Calculated properties

rupture of the silicon–oxygen bond of the low-k organosilicate model compound Si(CH3)2(OH)-OH by H3PO4 in an aqueous medium (direct mechanism with no adduct intermediate, 3 additional explicit waters, etchant concentration 1 mol/L) was studied in r2SCAN-D4/SMD//B3LYP-D4 (remark: this method missed its lab check), where its Gibbs energy barrier at 25 °C (largest rise from the reactants or any minimum reached first) equals 86.5 kJ/mol and its log10 of the Eyring rate per bond in s⁻¹ (25 °C, 1 mol/L of etchant) equals -2.4. the surface reaction CH3CH* + O* ⟶ CH2CH* + OH* on the Ru(10-11) slab was studied in harmonic transition-state theory on rev-vdW-DF2 (remark: this method missed its lab check on barriers), where its log10 of the forward rate constant in s⁻¹ (200 °C, per site at unit coverages) equals 0.4, its log10 of the forward rate constant in s⁻¹ (300 °C, per site at unit coverages) equals 2.5, its log10 of the forward rate constant in s⁻¹ (400 °C, per site at unit coverages) equals 4.0 and its log10 of the backward rate constant in s⁻¹ (300 °C, per site at unit coverages) equals 5.6. The reaction Si-N + H2O → Si-OH + H-N of one molecule with one Si-N bond in a-SiCN:H with 21 at.% H (modeled as Si46N32C26H28) (single representative site, d(Si–N) = 1.79 Å, attacked Si coordination: 3 N + 1 C, leaving N coordination: 3 Si, ∠Si–N–Si = 116° and 120° to the breaking bond) was studied in PBE0-D3(BJ) on r2SCAN+rVV10 geometries (remark: the glass is a bond-switching model; this glass's gap and easiest reactions may be those of defects), where its theoretical gap of the cell at Γ (before the molecule comes) equals 4.64 eV and its theoretical gap of the cell at Γ (with the molecule beside it, before it reacts) equals 4.64 eV. Within a collision-limit estimate on r2SCAN-D4//PBE0-D3(BJ), the gas-phase reaction Co(allyl)(CO)3 → Co(allyl)(CO)2 + CO (remark: not checked against measurements) is found to have a log10 of an upper bound on the high-pressure rate constant in s⁻¹ (200 °C) of 3.4, a log10 of an upper bound on the high-pressure rate constant in s⁻¹ (300 °C) of 6.0 and a log10 of an upper bound on the high-pressure rate constant in s⁻¹ (400 °C) of 7.8. Within PBEsol ΔSCF on r2SCAN+rVV10 geometries, a surface Ni atom (bonded to H and 5 Si, and to Ge of the adsorbate; 0.2 Å above the adsorbate-free surface's top heavy atom) beside intact adsorbed GeH4 on clean (010) face of orthorhombic NiSi (Pnma, shortest axis b) (surface coverage 0.89 nm⁻²) (remark: its lab check passed, but had no case like this; the thin slab distorts; the surface is metastable, as it has a lower form; partly dissociated, with a bond stretched by over 18%; its calibration, in a metal, may not carry over; at best metastable, as a reacted form is lower) is found to have a core-level Ni 2p3/2 binding energy (from the Fermi level, calibrated to one measured line) of 853.24 eV. Within PBE0-D3(BJ)//ωB97X-D3(BJ), the CoH + Cl⁻ channel of DEA to gaseous CoHCl (remark: not checked against measurements) is found to have a thermochemical threshold energy at 0 K of 0.51 eV. the reaction cyclo[CH2CH2CH2CHCH]* → cyclo[CH2CH2CHCHCH]* + H* on Si-terminated C54-TiSi2(111) was studied in harmonic transition-state theory on rev-vdW-DF2 (remark: this method missed its lab check on barriers), where its log10 of the forward rate constant in s⁻¹ (200 °C) equals 4.2, its log10 of the forward rate constant in s⁻¹ (300 °C) equals 5.8, its log10 of the forward rate constant in s⁻¹ (400 °C) equals 7.0, its log10 of the backward rate constant in s⁻¹ (300 °C, per site at unit coverages) equals 7.5 and its log10 of the reaction probability per collision from the gas (300 °C) equals -5.8. Nickel replacing aluminum (NiAl) in cubic Al3Sc (scandium trialuminide) in No. 221 was studied in r²SCAN (remark: not checked against measurements), where its formation energy relative to that of Ni's most stable site (extreme Al-rich limit, where a native defect costs no energy) equals 0.31 eV, its formation energy relative to that of Ni's most stable site (extreme Sc-rich limit, where a native defect costs no energy) equals 0.00 eV and its formation energy relative to that of Ni's most stable site (chemical potentials midway between their two extremes) equals 0.00 eV. Within ωB97M-V/C-PCM//B3LYP-D4, the oxidation of the Ge–H bond in the germanium cluster model GeH(GeH3)2-H by HO2⁻ in water (no further explicit waters, etchant at 1 mol/L, one-step oxidation) (remark: this method missed its lab check; probably too high, as this functional overestimates saddles with a long O-O bond; with so few waters the separated reactants lie too high, so the etchant seems too reactive) is found to have a Gibbs energy of the transition state relative to the separated reactants (Ge-O forms, H-O forms, Ge-H breaks and O-O breaks, 25 °C) of 105.1 kJ/mol. Within RPBE on rescaled r2SCAN geometries, a free-standing 1.12 nm thick (10-10) film of MoP in P-6m2 (8 atomic layers, unlike faces with the top one P-terminated, 300 K, current along [1-210]) (remark: not checked against measurements) is found to have a ballistic conductance per width (Fermi level shifted by -0.2 eV) of 7.71 G₀/nm, a ballistic conductance per width (Fermi level shifted by -0.1 eV) of 7.71 G₀/nm, a ballistic conductance per width (Fermi level shifted by +0.1 eV) of 7.30 G₀/nm and a ballistic conductance per width (Fermi level shifted by +0.2 eV) of 6.90 G₀/nm. Within RPBE, cubic LiAg2Al intermetallic in No. 225 is found to have a lattice constant a of 6.4207 Å. As measured, LiAg2Al (Fm-3m) has a = 6.316 Å (diffraction). Within r²SCAN, selenium replacing oxygen (SeO) in quartz (silica) in No. 154 (net spin moment: 2 μB for charge +2, 1 μB for charge +1, metastable defect configuration for charge +1) (remark: the spin is unsure; this method missed its lab check) is found to have a transition level above valence band (+2/+1) of 0.82 eV and a transition level below conduction band (+2/+1) of 5.79 eV. Within HSE06, near-interface V_O in a SiO2/Si3N4 stack (interface 1, depth 0.2 Å into a-Si3N4, 2 silicon neighbors) (remark: one site in one model; the carrier is trapped on other atoms nearby; the defect moves or rebonds away from this site; this method missed its lab check) is found to have an effective correlation energy U (charge 0) of 4.25 eV. Randomly located niobium vacancy defects (V_Nb) in tetragonal Al3Nb (niobium trialuminide) in No. 139 (D0₂₂ structure, 3.1 defects per 100 lattice sites, i.e. 12% of the Nb sublattice, static lattice, directionally averaged) was studied in PBEsol + Kubo-Greenwood (remark: not checked against measurements; the true value may be far higher, owing to localization; the host has few or slow carriers, so it may be off severalfold), where its residual resistivity equals 451 μΩ cm and its residual resistivity per defect concentration equals 140 μΩ cm per % of sites. Within LC-ωPBE-D3(BJ)/SMD//B3LYP-D4, the aqueous cleavage of the Si-As bond of Si(OH)3-AsH2 (a cluster model of arsenic-doped silicon) by HF (3 further explicit waters, etchant at 1 mol/L, associative path) (remark: this method missed its lab check; the change with temperature is unreliable) is found to have a log10 of the Eyring rate per bond in s⁻¹ (80 °C, 1 mol/L of etchant) of 1.6. perovskite SrTiO3:Zr (1 Zr_Ti per 8 f.u.) (stress-free, space group R3, pseudocubic axes a ≤ b ≤ c) was studied in r2SCAN+rVV10 (remark: not checked against measurements; omits the quantum motion that keeps real SrTiO3 non-polar; includes local shifts around the defects), where its mean polar displacement of Ti along a equals 0.066 Å, its mean polar displacement of Ti along b equals 0.066 Å and its mean polar displacement of Ti along c equals 0.066 Å. An O atom (bonded to 1 In and 2 Ga; 3.92 Å from the defect) at an O vacancy holding one H (charge +1; as H on metal; the missing O was bonded to 1 Ga and 3 Zn; nearest metals Ga at 1.7 Å, Zn at 2.1 Å, Zn at 2.1 Å, Zn at 2.3 Å and Ga at 3.0 Å) in a-In–Ga–Zn–O with cation ratio In:Ga:Zn = 1:3:2 was studied in r²SCAN (remark: such values missed their lab check; a learned potential made the glass), where its quadrupole coupling C_Q of ¹⁷O equals 5.58 MHz and its field-gradient asymmetry η equals 0.44. Within a collision-limit estimate on PBE0-D3(BJ), the gas-phase reaction IrCp(C2H4)(CO) → IrCp(CO) + C2H4 (remark: not checked against measurements; a ground state's spin is unsure) is found to have a log10 of an upper bound on the high-pressure rate constant in s⁻¹ (200 °C) of -9.1, a log10 of an upper bound on the high-pressure rate constant in s⁻¹ (300 °C) of -4.2 and a log10 of an upper bound on the high-pressure rate constant in s⁻¹ (400 °C) of -0.8. SiClOC(CH3)(CHC(CH3)(O)) adsorbed on Sc/Si-terminated ScSi(010) (axes c < a < b) was studied in optB88-vdW//rev-vdW-DF2 (remark: the same calculation in rev-vdW-DF2 missed its lab check; the program warned about an electronic state), where its formation energy (against CH4(g), H2O(g), SiH4(g), HCl(g) and H2(g)) equals 0.35 eV. an isolated neutral F–Al atom pair (zero of energy at infinitely separated atoms, lowest electronic state obtained) was studied in scalar-relativistic CCSD(T) (remark: not checked against measurements), where its interaction energy (0.8 Å apart) equals 76.37 eV, its interaction energy (0.9 Å apart) equals 41.39 eV, its interaction energy (1 Å apart) equals 20.18 eV, its interaction energy (1.1 Å apart) equals 7.768 eV, its interaction energy (1.2 Å apart) equals 0.637 eV and its interaction energy (1.3 Å apart) equals -3.354 eV. Within optB88-vdW//rev-vdW-DF2, the dissociation of adsorbed SiCl2SiCl3 into adsorbed SiCl3 and SiCl2 on the Si-terminated (112) surface of tetragonal MoSi2 (remark: not checked against measurements) is found to have a reaction energy (each species adsorbed separately) of -0.43 eV. Within r²SCAN, Mo in Im-3m (in tension along [211], other stresses relaxed) is found to have a shortest Mo-Mo distance (among the unstrained crystal's neighbours, at the highest stress) of 2.63 Å and a longest Mo-Mo distance (among the unstrained crystal's neighbours, at the highest stress) of 3.52 Å. wz-AlN:Be,Hf with 4.17% Be and 4.17% Hf as percentages of all cation sites (relaxed lattice parameters and positions (zero stress), one Al44Be2Hf2N48 SQS, no configurational averaging) was studied in r²SCAN (remark: not checked against measurements), where its lattice constant a equals 3.120 Å and its lattice constant c equals 4.974 Å. The reaction [C2H5O]* + Mo(NtBu)2(NMe2)2 → NMe2* + [C2H5O]Mo(NtBu)2(NMe2) (Mo(NtBu)2(NMe2)2 = bis(tert-butylimido)bis(dimethylamido)molybdenum) at a full inhibitor layer of ethanol (bound by EtOH → C2H5O* + ½ H2; 6.7 per nm²) on clean (110) facet of W (cell footprint 1.48 nm²) was studied in optB88-vdW//r2SCAN+rVV10 (remark: not checked against measurements), where its reaction energy (from the separated reactants to the adsorbed products) equals 0.12 eV.